Computed values

Li$_7$N$_2$Br (Cmmm) by DFT-r2SCAN → calculated band gap 2.1 eV
Pd$_2$CaP$_2$ (P4/mmm) by DFT-HSE06 → calculated band gap 0.0 eV; vs lab value: Pd2CaP2 (ThCr2Si2 type, I4/mmm): band gap 0 eV (a metal, no gap)
SbPSe$_3$ (Pnma) by DFT-HSE06 → calculated band gap 0.7 eV
C$_{14}$H$_{16}$N$_6$O$_2$ (Cc) by r2SCAN+rVV10 → calculated band gap 2.7 eV
Pd$_2$BaSb$_2$ (P4/nmm) by DFT-HSE06 → calculated band gap 0.0 eV
BaNi5P2 (Immm) by DFT-r2SCAN → calculated band gap 0.0 eV
IrSe$_2$F (R3m) by DFT-HSE06 → calculated band gap 2.2 eV
C16H28CoN2O8 (P-1) by DFT-HSE06 → calculated band gap 4.2 eV
CuSiAsS (R3m) by DFT-HSE06 → calculated band gap 1.0 eV
Re$_2$HgO$_8$ (P-3) by DFT-HSE06 → calculated band gap 4.4 eV
MgGeS$_3$ (C2/m) by r2SCAN+rVV10 → calculated band gap 2.0 eV
RuSe (P4/nmm) by DFT-HSE06 → calculated band gap 0.0 eV
RhCuGeS$_4$ (Imma) by DFT-HSE06 → calculated band gap 1.2 eV
NpCCl (C2/m) by DFT-HSE06 → calculated band gap 0.5 eV
FeSi$_4$P$_4$ (P1) by DFT-HSE06 → calculated band gap 1.9 eV; vs lab value: band gap 1.18 eV (powder, diffuse reflectance)
In2HfF6 (P-3m1) by r2SCAN+rVV10 → calculated band gap 3.4 eV